Calculated properties

Within r²SCAN, a Be-on-In substitution in chalcopyrite AgInTe2 (1 in 8) is found to have an a-axis length of 6.470 Å, a cell length c of 12.63 Å, an avg. dopant–NN distance (4 neighbors) of 2.488 Å and a volume change per atom of -3.271 %.
Within r²SCAN, Ag substituting for Ge in PdNiGe [P4/nmm] (1 in 8) is found to have an a-axis length of 3.597 Å, a cell length c of 6.340 Å, an avg. dopant–NN distance (9 neighbors) of 2.643 Å and a volume change per atom of 1.326 %.
CuCdAlS3 [Cm] was studied in HSE, where its a-axis length equals 12.87 Å, its unit-cell parameter b equals 3.850 Å, its cell length c equals 5.559 Å, its ρ equals 3.991 g/cm3, its average distance from each atom to its closest neighbor equals 2.304 Å and its β angle of the conventional unit cell equals 115.4 deg.
Within HSE, a sheet of AgBSe2 is found to have an a-axis length of 4.580 Å, a unit-cell parameter b of 7.345 Å and a vertical distance between the top and bottom atoms of 3.163 Å.
Within r²SCAN, Rb2MnCl6 [Fm-3m] is found to have an a-axis length of 9.904 Å. In experiments on it, a = 9.82 Å (K2PtCl6 type, X-ray powder diffraction).
Within HSE, KBrF6 [R-3m] is found to have an a-axis length of 7.727 Å and a cell length c of 7.491 Å.
Within r²SCAN, a Sn-on-Si substitution (site 2 of 2) in ordered Ge0.8Si0.2 [Cm] (1 in 6) is found to have an a-axis length of 13.27 Å, a unit-cell parameter b of 4.003 Å, a cell length c of 9.801 Å, an avg. dopant–NN distance (4 neighbors) of 2.593 Å and a volume change per atom of 2.045 %.
A Co-on-Ni substitution (next to 3 Ge) in ordered LaNiGe0.5Si0.5 [P-6m2] (1 in 8) was studied in r²SCAN, where its a-axis length equals 4.077 Å, its cell length c equals 8.707 Å, its avg. dopant–NN distance (3 neighbors) equals 2.325 Å and its volume change per atom equals -0.206 %.
PbZr3O7 [P21/m] was studied in r²SCAN, where its a-axis length equals 7.065 Å, its unit-cell parameter b equals 4.005 Å, its cell length c equals 11.65 Å, its ρ equals 6.023 g/cm3, its average distance from each atom to its closest neighbor equals 2.050 Å and its β angle of the conventional unit cell equals 97.64 deg.
Zr2ZnN [R-3m] was studied in r²SCAN, where its a-axis length equals 3.278 Å, its cell length c equals 20.73 Å, its ρ equals 6.762 g/cm3, its average distance from each atom to its closest neighbor equals 2.428 Å and its minimum distance between any two atoms equals 2.270 Å.
A Pb-on-Sn substitution in Cu2CdSnS2Se2 [Fmm2] (1 in 4) was studied in r²SCAN, where its a-axis length equals 8.102 Å, its unit-cell parameter b equals 8.095 Å, its cell length c equals 11.24 Å, its avg. dopant–NN distance (4 neighbors) equals 2.640 Å and its volume change per atom equals 0.985 %.
HgGeS [Pmn21] was studied in GGA-PBEsol, where its a-axis length equals 3.506 Å, its unit-cell parameter b equals 7.311 Å, its cell length c equals 5.341 Å, its ρ equals 7.405 g/cm3, its average distance from each atom to its closest neighbor equals 2.653 Å and its avg. distance from Ge to its 3 NNs equals 2.455 Å.
A Si-on-Ga substitution (site 1 of 2) in ordered In1.5Ga0.5O3 [R-3] (1 in 4) was studied in GGA-PBEsol, where its a-axis length equals 8.945 Å, its cell length c equals 10.55 Å, its avg. dopant–NN distance (6 neighbors) equals 1.827 Å and its volume change per atom equals -0.515 %.
Within r²SCAN, TaMoCN [P3m1] is found to have an a-axis length of 2.932 Å and a cell length c of 11.50 Å.
Within GGA-PBEsol, rutile-type SiO2 is found to have an a-axis length of 4.194 Å, a cell length c of 2.683 Å, a ρ of 4.228 g/cm3, an average distance from each atom to its closest neighbor of 1.768 Å and an avg. distance from Si to its 6 NNs of 1.783 Å. In experiments on it, a = 4.181, c = 2.667 Å (300 K, diffraction) and the density is 4.3 g/cm³ (stishovite, approximate value).
A Rh-on-In substitution in InSiTe3 [P-31m] (1 in 6) was studied in r2SCAN+rVV10, where its a-axis length equals 7.021 Å, its cell length c equals 7.175 Å, its avg. dopant–NN distance (6 neighbors) equals 2.725 Å and its volume change per atom equals -1.916 %.
YScIn2N4 [P2/m] was studied in r²SCAN, where its a-axis length equals 5.639 Å, its unit-cell parameter b equals 3.343 Å and its cell length c equals 5.785 Å.
Pt3Cu2Al2 [R3m] was studied in r²SCAN, where its a-axis length equals 2.806 Å and its cell length c equals 43.55 Å.
Within r²SCAN, a Re-on-Mo substitution (site 2 of 2) in β′-MoO3 (1 in 8) is found to have an a-axis length of 7.273 Å, an avg. dopant–NN distance (4 neighbors) of 1.799 Å and a volume change per atom of -0.116 %.
Within r²SCAN, RhPdGa [I4mm] is found to have an a-axis length of 2.911 Å, a cell length c of 10.00 Å, a ρ of 10.94 g/cm3, an average distance from each atom to its closest neighbor of 2.549 Å and a minimum distance between any two atoms of 2.522 Å.
ordered CdS0.5Se0.5 [I-42d] was studied in HSE, where its a-axis length equals 6.014 Å, its cell length c equals 12.04 Å, its ρ equals 5.124 g/cm3, its average distance from each atom to its closest neighbor equals 2.581 Å and its avg. distance from Se to its 4 NNs equals 2.655 Å.
U2RhC2 [I4/mmm] was studied in GGA-PBEsol, where its a-axis length equals 3.419 Å and its cell length c equals 12.32 Å. Measurements on it find a = 3.464 Å (filled MoSi2 type).
Within r²SCAN, a Ni-on-Pd substitution (4-fold site) in Sr2Pd3ZnSi4 [C222] (1 in 9) is found to have an a-axis length of 6.009 Å, a unit-cell parameter b of 6.020 Å, a cell length c of 10.16 Å, an avg. dopant–NN distance (4 neighbors) of 2.397 Å and a volume change per atom of -0.957 %.
ordered Sn0.125Ge0.4375Si0.4375 [Pm] was studied in r²SCAN, where its a-axis length equals 6.935 Å, its unit-cell parameter b equals 3.994 Å and its cell length c equals 13.22 Å.
Within r²SCAN, a Ba-on-Na substitution in Rb2Na2ThO4 [C2/m] (1 in 6) is found to have an a-axis length of 13.36 Å, a unit-cell parameter b of 3.740 Å, a cell length c of 9.263 Å, an avg. dopant–NN distance (4 neighbors) of 2.518 Å and a volume change per atom of 5.959 %.
An Ag-on-Al substitution in NiAs-type AlP [P63/mmc] (1 in 24) was studied in r²SCAN, where its a-axis length equals 3.606 Å, its cell length c equals 5.723 Å, its avg. dopant–NN distance (6 neighbors) equals 2.613 Å and its volume change per atom equals 0.722 %.
Within r2SCAN+D3(BJ), a Si-on-Te substitution (6-fold site) in rhombohedral Bi2Te3 (1 in 21) is found to have an a-axis length of 4.367 Å, a cell length c of 30.94 Å, an avg. dopant–NN distance (6 neighbors) of 2.999 Å and a volume change per atom of -2.647 %.
In2CdGa5Se6S2 [R3m] (close pair) was studied in r2SCAN+D3(BJ), where its a-axis length equals 7.719 Å, its cell length c equals 48.02 Å and its d_min(Cd–Cd) equals 4.038 Å.
Ta4Nb3VC8 [P2/m] was studied in r²SCAN, where its a-axis length equals 6.281 Å, its unit-cell parameter b equals 3.144 Å and its cell length c equals 8.864 Å.
Within r²SCAN, Ir substituting for Si in Si [Ia-3] (1 in 64) is found to have an a-axis length of 6.634 Å, an avg. dopant–NN distance (4 neighbors) of 2.341 Å and a volume change per atom of -0.619 %.
Within r²SCAN, an Au-on-Zn substitution in Cu2ZnSnSe3Te [Cm] (1 in 4) is found to have an a-axis length of 8.238 Å, a unit-cell parameter b of 8.186 Å, a cell length c of 7.119 Å, an avg. dopant–NN distance (4 neighbors) of 2.614 Å and a volume change per atom of 0.560 %.
Within GGA-PBEsol, a Mn-on-Ge substitution (site 5 of 7) in Ge7C [Imm2] (1 in 28) is found to have an a-axis length of 3.758 Å, a unit-cell parameter b of 24.80 Å, a cell length c of 6.682 Å, an average distance from the dopant site to its nearest neighbor of 1.975 Å and a volume change per atom of -1.258 %.